Simulation summary

Within GW (G0W0 from PBE), NaNbSe2 (P63/mmc) is found to have a computed electronic band gap of 0.82 eV. Within PBE0@PBE, Ga3P2Sb (I-4m2) is found to have a computed electronic band gap of 1.92 eV. Experiment gives Ga3P2Sb (alloy, F-43m) a band gap of 1.65 eV (film). wurtzite AlN (P6_3mc) (+2% biaxial strain in the (0001) plane) was studied in GW (G0W0 from PBE), where its computed electronic band gap equals 5.30 eV. Experiment gives unstrained AlN (wurtzite, P63mc) a band gap of 6.2 eV (300 K, direct). WMoN (I4_1md) was studied in r2SCAN meta-GGA, where its computed electronic band gap equals 0.00 eV.